Computed values

Crystal; Symmetry; Method; Total magnetic moment per atom [μ_B/atom]; experiment
HfCo3Al2; No. 164; r²SCAN; 0.00; -
V6Cr5Ir; No. 71; r²SCAN; 0.16; -
KNa2CrO4; No. 23; r²SCAN+U; 0.00; -
LiTlNpF6; No. 163; r²SCAN; 0.00; -
ZnV2Te4; No. 141; r²SCAN+rVV10; 0.58; -
Sr3Co4Sn4; No. 217; r²SCAN; 0.29; -
CePO4; P21/c; r²SCAN+U; 0.17; -
La6RhBi2; No. 189; r²SCAN+rVV10; 0.18; -
RaCo(SO4)2; P-1; r²SCAN+U; 0.00; -
La6MnTe2; No. 189; r²SCAN+rVV10; 0.04; -
Bi2MnGaO6; No. 1; r²SCAN+U; 0.40; -
Sr2NiCoO6; No. 139; r²SCAN+U; 0.31; -
Mg2FeIrGe2; Ibam; r²SCAN; 0.00; -
PuO3; Pm-3m; r²SCAN; 0.50; -
Y2Co12P7; P-6; r²SCAN; 0.44; saturation moment per atom = 0.1762 μB (powder, 1.4 K, pulsed-field magnetisation up to 56 T)
FeAlF5; No. 71; r²SCAN+U; 0.00; -